{"formula": "NbAl3", "sg": "Pm-3m", "xc": "vdW-DF3-opt1", "cell volume per atom [Å³/atom]": 15.9}
{"formula": "TiTaNb2", "sg": "F-43m", "xc": "PET-OMAD-S (machine-learned potential)", "cell volume per atom [Å³/atom]": 17.2}
{"formula": "beta-W", "experimental value": "volume 16.42 Å³/atom (diffraction)", "xc": "GGA-PBEsol", "cell volume per atom [Å³/atom]": 15.9}
{"formula": "V2Pd", "sg": "Fmmm", "xc": "PET-MAD-S 1.6 (machine-learned potential)", "remark": "doubtful: it relaxed to a cell whose proportions differ from the given one's by over 8%", "cell volume per atom [Å³/atom]": 13.7}
{"formula": "BaCaTi2O6", "sg": "R3", "xc": "GGA-PBEsol", "cell volume per atom [Å³/atom]": 12.9}
{"formula": "Zn2CdHgS3Se", "sg": "Pm", "case": "biaxially strained by +1.2% in the (001) plane", "xc": "HSE", "cell volume per atom [Å³/atom]": 23.8}
{"formula": "Zr3N4", "sg": "R-3m", "experimental value": "Zr3N4 (I-43d): volume 10.94 Å³/atom (diffraction)", "xc": "GGA-PBEsol", "cell volume per atom [Å³/atom]": 12.0}
{"formula": "BaPd", "sg": "R-3m", "xc": "LAK", "cell volume per atom [Å³/atom]": 41.3}
{"formula": "YRh2NiB", "sg": "P4/mmm", "case": "+1% uniaxial strain along [100]", "xc": "r²SCAN-L", "cell volume per atom [Å³/atom]": 14.2}
{"formula": "SC16 GaAs", "sg": "Pa-3", "case": "biaxially strained by +2.25% in the (111) plane", "experimental value": "unstrained GaAs (F-43m): volume 22.59 Å³/atom (diffraction)", "xc": "bond-order (force field)", "cell volume per atom [Å³/atom]": 21.0}
{"formula": "Ag2CdHfSe2Te2", "sg": "Fmm2", "xc": "GGA-PBEsol", "cell volume per atom [Å³/atom]": 29.5}
{"formula": "SnGeS4", "sg": "P21", "xc": "PET-MAD-S 1.6 (machine-learned potential)", "cell volume per atom [Å³/atom]": 27.4}